formula & symmetry & case & experimental value & method & remark & result \\
\hline
Hf2 Nb1 Sc1 & #25 & - & - & MACE-MPA-0 (machine-learned potential) & without LO-TO splitting & top optical phonon 169 cm⁻¹ \\
S2 Se2 Sn1 Zr1 & - & isolated sheet, -2% uniaxial strain along a shortest lattice vector & - & WC & - & calculated band gap 0.00 eV \\
Mg4ZrSnO8 & P2/m & +4.5% biaxial strain in the (001) plane, other dimensions held & - & rev-vdW-DF2 & - & calculated smallest direct gap 2.875 eV \\
γ-VH2 & Fm-3m & - & volume 6.49 Å³/atom (diffraction) & PBE & - & volume 6.2 Å³ per atom \\